DFT results

Crystal, Space group, System, Method, Remark, Result, observed
cubic NbC, -, constrained to the NbN lattice, DFT (PBEsol), -, D(E) averaged from about 0.2 eV below to about 0.2 eV above EF 0.340 states/eV per atom, -
Ge7C, P3m1, biaxially strained by -0.8% in the (0001) plane, DFT (PBEsol), -, computed electronic band gap 0.00 eV, -
Rb2FeZnF6, R3m, -, PBE+U, -, formation energy -2.78 eV/atom, -
PbSnO2, -, two-dimensional (2D) nanosheet, PBE0@PBE, -, computed lowest direct band-gap energy E_dir 4.170 eV, -
La2Co2AlAs, P4mm, biaxially strained by +0.5% in the (001) plane, DFT (PBE), -, D(E) averaged from about 0.2 eV below to about 0.2 eV above EF 0.659 states/eV per atom; spin polarization near EF 19.13 %; largest on-site spin moment 0.595 μB; E_strain 0.413 meV/atom; mean in-plane stress σ∥ (positive = tensile) 0.568 GPa, -
Ti2SiGe, Pmmm, +1.6% uniaxial strain along [100], DFT (PBEsol), -, length of lattice vector a 3.684 Å; lattice parameter b 3.761 Å; unit-cell parameter c 4.294 Å; ρ_calc 5.483 g/cm³; average distance from each atom to its closest neighbor 2.632 Å; shortest Ti–X distance (X in the first shell) 2.632 Å, -
GeO, P4/nmm, at 1.5 gigapascals, LDA (VWN), -, computed lowest direct band-gap energy E_dir 1.706 eV, -
cubic perovskite BaTiO3, -, -, PET-OMat-S+D3(BJ) (machine-learned potential), -, volume per atom 12.9 Å³ per atom, volume 12.86 Å³/atom (diffraction)
zinc-blende AlP, -, at 3 gigapascals, DFT (PBEsol), -, ε(0) 10.3, "AlP (zincblende, F-43m) at ambient pressure: static permittivity 9.8 (298 K)"
spinel CdY2Se4, -, -, WC, doubtful: it includes the strain energy of another functional's geometry, formation energy -1.56 eV/atom, -
LiMn4Ni3O12, R-3, -, PBE+U, -, largest on-site spin moment 3.250 μB, -
Y2ScAlO6, P4/mmm, -, B3LYP, -, computed lowest direct band-gap energy E_dir 4.378 eV, -
WMo3S8, Cm, "uniaxial strain ∥ [010]: +2%, transverse dimensions constant", PBE+D3(BJ), -, E_strain 4.643 meV/atom; σ_uniaxial (tensile > 0) 4.430 GPa, -
cubic YSn3, -, -, DFT (PBEsol), -, volume per atom 25.1 Å³ per atom, -
TlBr, Fm-3m, constrained to the TlI lattice, DFT (PBEsol), -, Poisson's ratio (Voigt–Reuss–Hill average) 0.249; vL (polycrystal) 1.689 km s⁻¹; transverse sound velocity vt of the polycrystalline aggregate 0.976 km s⁻¹; Debye temperature ΘD from the average sound velocity 93.79 K, "unstrained TlBr (CsCl type, Pm-3m): Poisson's ratio 0.324 (single crystal, 293 K, Hill average of single-crystal constants, ultrasonic pulse), longitudinal speed of sound 2.139 km/s (single crystal, 300 K, Hill average of single-crystal constants, ultrasonic pulse), transverse speed of sound 1.096 km/s (single crystal, 298 K, Hill average of single-crystal constants, ultrasonic pulse); unstrained TlBr (cubic, Pm-3m): Debye temperature 116 K (single crystal)"
BiScSTe2, -, "two-dimensional (2D) nanosheet, under an in-plane biaxial strain of +3%", DFT (PBE), doubtful, conduction band minimum below the vacuum level 5.24 eV, -
zinc-blende CdS, F-43m, -, Stillinger-Weber (force field), without LO-TO splitting, highest optical phonon frequency at Γ 383 cm⁻¹, "CdS (F-43m): highest zone-centre phonon 246 cm⁻¹ (film, 4.1 nm, 100 K, in situ resonant Raman)"
SnGe9, Imm2, -, DFT (PBEsol), -, volume per atom 24.0 Å³ per atom, -
Zr4HfCN4, R3m, -, r2SCAN meta-GGA, -, volume per atom 12.2 Å³ per atom, -
W3MoTe8, P-6m2, "under biaxial strain of +3% in the (0001) plane, other dimensions fixed", HSE06@PBE, -, computed lowest direct band-gap energy E_dir 1.199 eV, -
wurtzite GaAs, P63mc, "uniaxial strain ∥ [11-20]: -2.25%, transverse dimensions constant", bond-order (force field), without LO-TO splitting, highest optical phonon frequency at Γ 318 cm⁻¹, "GaAs (P63mc): highest zone-centre phonon 267 cm⁻¹ (nanostructure, Raman scattering at room temperature)"
InAlP2, P-4m2, under uniaxial strain of -2% in the [001] direction, DFT (PBEsol), -, harmonic mean of the directional hole effective masses 0.251 m_e; E_strain 1.835 meV/atom; σ_uniaxial (tensile > 0) -1.252 GPa, -
MgCdZn2S4, P3m1, under uniaxial strain of +3% in the [0001] direction, DFT (PBEsol), -, volume per atom 21.6 Å³ per atom, -
LuTaO4, Cmmm, -, DFT (PBE), -, volume per atom 13.0 Å³ per atom, LuTaO4 (P2/c): volume 11.92 Å³/atom (diffraction)
InGa3P4, R3m, "under biaxial strain of +2.4% in the (11-20) plane, other dimensions fixed", DFT (PBEsol), -, computed electronic band gap 0.64 eV, -
Mg2Mn9GaO16, R3m, -, r2SCAN meta-GGA, -, largest on-site spin moment 4.420 μB, -
La3LuO6, R-3, -, DFT (PBE), -, ρ_calc 6.611 g/cm³; average distance from each atom to its closest neighbor 2.284 Å; length of lattice vector a 10.11 Å; unit-cell parameter c 11.71 Å; mean Lu-site bond distance (CN = 6) 2.243 Å, -
CuAu-ordered AlGaN2, -, biaxially strained by +1% in the (001) plane, DFT-LDA, -, volume per atom 11.0 Å³ per atom, -
hcp Ni, -, -, MACE-MPA-0 (machine-learned potential), -, volume per atom 10.9 Å³ per atom, Ni (Fm-3m): volume 10.94 Å³/atom (diffraction)
Pt3Ge5S3Se5, -, two-dimensional (2D) nanosheet, HSEsol, -, computed electronic band gap 0.00 eV, -
GeSi9, R3m, biaxially strained by +1.5% in the (0001) plane, SevenNet-0 (machine-learned potential), -, E_strain 4.922 meV/atom; mean in-plane stress σ∥ (positive = tensile) 2.483 GPa, -
Mn2Ni4MgGa, R-3m, -, vdW-DF-cx, doubtful: it includes the strain energy of another functional's geometry, formation energy -0.13 eV/atom, -